Simulation summary

At the DFT-r2SCAN level, YbAu2 (space group I4/mmm) shows a volume of 20.8 Å³ per atom. Experimentally, YbAu2 (I4/mmm) has a volume of 19.54 Å³/atom (diffraction).